Band gap: calculated and measured

Co(IO3)2 (P21): calculated: hybrid DFT (HSE06) 3.69 eV; DFT (r2SCAN) 1.61 eV; DFT-PBEsol 0.20 eV | experiment: 3.7 eV (powder, optical absorption edge)
Sn(SCN)2 (P-1): calculated: mBJ 3.09 eV; DFT (r2SCAN) 2.62 eV; hybrid DFT (HSE06) 3.16 eV | experiment: 3.37 eV (optical gap, powder, diffuse reflectance)
zincospiroffite (Zn2Te3O8): calculated: DFT-PBEsol 3.22 eV; DFT (r2SCAN) 3.89 eV; DFT-PBE 3.24 eV | experiment: 3.75 eV (single crystal, optical absorption)
VN (Fm-3m): calculated: DFT (LDA) 0.00 eV; DFT-PBEsol 0.00 eV; DFT (r2SCAN) 0.00 eV | experiment: 0 eV (NaCl type, a metal, no gap)
CrSbSe3 (Pnma): calculated: DFT-PBE 0.58 eV; hybrid DFT (HSE06) 1.24 eV; DFT (r2SCAN) 0.90 eV | experiment: 0.7 eV (polycrystal, resistivity against temperature)
CdO (Fm-3m): calculated: PBE0 1.56 eV; DFT-PBE 0.00 eV; DFT (LDA) 0.00 eV | experiment: 0.84 eV (100 K, thermoreflectance)
LSO (Lu2SiO5): calculated: r²SCAN+rVV10 4.99 eV; hybrid DFT (HSE06) 6.25 eV; DFT (r2SCAN) 5.02 eV | experiment: 6.6 eV (optical gap, 8 K)
MnP-type CoAs: calculated: DFT (LDA) 0.00 eV; DFT-PBE 0.00 eV; DFT-PBEsol 0.00 eV | experiment: 0 eV (metallic, no gap)
sphalerite ZnSe: calculated: DFT (LDA) 1.24 eV; GW (G₀W₀@HSE06) 2.92 eV; GW (G₀W₀@LDA) 2.01 eV | experiment: 2.82 eV (zincblende, 0 K); 2.8 eV (cubic); 2.6 eV (cubic)
BaCoOS (Cmcm): calculated: hybrid DFT (HSE06) 3.12 eV; DFT (LDA) 0.00 eV; DFT (r2SCAN) 1.30 eV | experiment: 1.3 eV (single crystal, 295 K, optical conductivity from reflectance)
SrIn2O4 (Pnma): calculated: PBE0 4.19 eV; DFT-PBE 1.82 eV; DFT (LDA) 2.13 eV | experiment: 3.67 eV (orthorhombic, powder, diffuse reflectance)
wurtz-stannite Cu2MgSiS4: calculated: DFT (r2SCAN) 2.22 eV; mBJ 2.46 eV; DFT-PBEsol 1.73 eV | experiment: 3.2 eV (powder, UV/Vis/NIR diffuse reflectance)